DFT results

PET-MAD-S 1.6 (machine-learned potential) predicts that TaHfC2 in C2/m has a Hill-averaged shear modulus G_H of 156.4 GPa, a modulus of elasticity (Hill average) of 384.7 GPa, a VRH Poisson's ratio of 0.230, a polycrystalline longitudinal sound velocity of 5.729 km/s, a polycrystalline shear wave velocity of 3.394 km/s and a Debye temperature from elastic constants of 492.6 K. In experiments on TaHfC2 (alloy, Fm-3m), the Young's modulus is 549 GPa (95.7% dense).
PET-MAD-S 1.6 (machine-learned potential) predicts that InY₃N₂ in P6₃/mmc has a Hill-averaged shear modulus G_H of 69.11 GPa, a modulus of elasticity (Hill average) of 170.8 GPa, an elastic stiffness c11 of 205.0 GPa, an elastic stiffness c12 of 72.51 GPa, an elastic stiffness c13 of 48.93 GPa and an elastic stiffness c33 of 218.4 GPa.
PET-OMAD-S (machine-learned potential) gives Ga₆AsSb₅ in R3 a Hill-averaged shear modulus G_H of 28.29 GPa, a modulus of elasticity (Hill average) of 71.41 GPa, an elastic stiffness c11 of 90.68 GPa, an elastic stiffness c12 of 35.67 GPa, an elastic stiffness c13 of 22.39 GPa and an elastic stiffness c33 of 107.8 GPa.
PET-OMat-S (machine-learned potential) gives Al₅YAs₅Se in P1 a Hill-averaged shear modulus G_H of 39.18 GPa, a modulus of elasticity (Hill average) of 99.94 GPa, a VRH Poisson's ratio of 0.275, a polycrystalline longitudinal sound velocity of 5.182 km/s, a polycrystalline shear wave velocity of 2.886 km/s and a Debye temperature from elastic constants of 352.9 K.
PBEsol predicts that SiTe₃ in P4/mmm has a Hill-averaged shear modulus G_H of 15.30 GPa, a modulus of elasticity (Hill average) of 42.20 GPa, an elastic stiffness c11 of 90.02 GPa, an elastic stiffness c12 of 70.04 GPa, an elastic stiffness c13 of 17.64 GPa and an elastic stiffness c33 of 132.9 GPa.
rigid-ion Morse (force field) predicts that MnZn₃O₄ in Pmmm has a Hill-averaged shear modulus G_H of 100.3 GPa, a modulus of elasticity (Hill average) of 251.2 GPa, a frequency of the highest optical mode at Γ in the computed cell of 712.0 cm-1, a VRH Poisson's ratio of 0.252, a polycrystalline longitudinal sound velocity of 6.631 km/s and a polycrystalline shear wave velocity of 3.819 km/s.
SevenNet-0 (machine-learned potential) predicts that ZrK₂Cl₄Br₂ in I4/m has a Hill-averaged shear modulus G_H of 3.01 GPa, a modulus of elasticity (Hill average) of 7.93 GPa, an elastic stiffness c11 of 10.67 GPa, an elastic stiffness c12 of 3.41 GPa, an elastic stiffness c13 of 6.25 GPa and an elastic stiffness c33 of 14.46 GPa.
EAM (force field) gives CuPtAl12 in R-3 a Hill-averaged shear modulus G_H of 37.83 GPa, a modulus of elasticity (Hill average) of 97.23 GPa, an elastic stiffness c11 of 129.5 GPa, an elastic stiffness c12 of 51.26 GPa, an elastic stiffness c13 of 45.79 GPa and an elastic stiffness c33 of 134.2 GPa.
PET-OMat-S (machine-learned potential) gives CuAuMn₂N in P4/mmm a Hill-averaged shear modulus G_H of 58.05 GPa, a modulus of elasticity (Hill average) of 150.3 GPa, a VRH Poisson's ratio of 0.295, a polycrystalline longitudinal sound velocity of 4.397 km/s, a polycrystalline shear wave velocity of 2.372 km/s and a Debye temperature from elastic constants of 340.8 K.
SevenNet-0 (machine-learned potential) predicts that WMnN₂ in P6₃/mmc has a Hill-averaged shear modulus G_H of 93.45 GPa, a modulus of elasticity (Hill average) of 250.0 GPa, an elastic stiffness c11 of 401.4 GPa, an elastic stiffness c12 of 246.9 GPa, an elastic stiffness c13 of 148.5 GPa and an elastic stiffness c33 of 428.0 GPa.
PET-OMat-S (machine-learned potential) gives Co₃Rh₃Mo₂ in Amm2 a Hill-averaged shear modulus G_H of 121.0 GPa, a modulus of elasticity (Hill average) of 309.9 GPa, a VRH Poisson's ratio of 0.281, a polycrystalline longitudinal sound velocity of 6.071 km/s, a polycrystalline shear wave velocity of 3.350 km/s and a Debye temperature from elastic constants of 472.1 K.
PET-OMat-S (machine-learned potential) predicts that Mg2Zr2Pt3 in R-3m has a Hill-averaged shear modulus G_H of 37.66 GPa, a modulus of elasticity (Hill average) of 101.5 GPa, an elastic stiffness c11 of 179.1 GPa, an elastic stiffness c12 of 111.4 GPa, an elastic stiffness c13 of 70.38 GPa and an elastic stiffness c33 of 152.9 GPa.
PET-OMat-S (machine-learned potential) predicts that Cu₂Ba₂Te₂Se in C2/m has a Hill-averaged shear modulus G_H of 7.52 GPa, a modulus of elasticity (Hill average) of 20.92 GPa, a VRH Poisson's ratio of 0.391, a polycrystalline longitudinal sound velocity of 2.849 km/s, a polycrystalline shear wave velocity of 1.205 km/s and a Debye temperature from elastic constants of 125.5 K.
PET-OMat-S (machine-learned potential) predicts that PdCuSc₃ in P2/m has a Hill-averaged shear modulus G_H of 27.04 GPa, a modulus of elasticity (Hill average) of 72.52 GPa, a VRH Poisson's ratio of 0.341, a polycrystalline longitudinal sound velocity of 4.759 km/s, a polycrystalline shear wave velocity of 2.337 km/s and a Debye temperature from elastic constants of 285.7 K.
PET-OMat-S (machine-learned potential) gives CdCoRuV in P4mm a Hill-averaged shear modulus G_H of 63.69 GPa, a modulus of elasticity (Hill average) of 167.4 GPa, an elastic stiffness c11 of 250.3 GPa, an elastic stiffness c12 of 103.9 GPa, an elastic stiffness c13 of 124.2 GPa and an elastic stiffness c33 of 168.5 GPa.
PET-OMat-S (machine-learned potential) gives ScTi4Mg5 in P4/mmm a Hill-averaged shear modulus G_H of 31.48 GPa, a modulus of elasticity (Hill average) of 80.82 GPa, an elastic stiffness c11 of 111.2 GPa, an elastic stiffness c12 of 46.00 GPa, an elastic stiffness c13 of 41.81 GPa and an elastic stiffness c33 of 85.05 GPa.